{"compound": "orthorhombic SnO", "space_group": "Pca21", "system": "nanosheet, 2 layers thick", "method": "EV93", "calculated E_gap [eV]": 2.29, "observed": "SnO (P4/nmm): optical gap = 4.2 eV (nanostructure, 1 layer, electron energy-loss onset)"}
{"compound": "zinc-blende GaP", "space_group": "F-43m", "system": "Ta substituting for Ga, 1 in 16", "method": "hybrid DFT (HSE06)", "remark": "doubtful", "calculated maximum gap around the Fermi energy [eV]": 1.175, "observed": "undoped GaP (sphalerite, F-43m): band gap = 2.24 eV (298 K)"}
{"compound": "tetragonal BaPt2Zn2", "space_group": "I4/mmm", "system": "(100)-oriented surface, 4.3 Å thick", "method": "DFT (r2SCAN)", "surface energy γ [J m⁻²]": 0.95}
{"compound": "CdGa2Se2Te2", "space_group": "C2", "system": "Bi substituting for Te, 1 in 10", "method": "revM11", "calculated maximum gap around the Fermi energy [eV]": 5.286, "calculated energy gap between occupied and unoccupied states [eV]": 5.286, "total magnetic moment per cell [Bohr magnetons]": 1, "max. atomic spin moment ms [Bohr magnetons]": 0.382}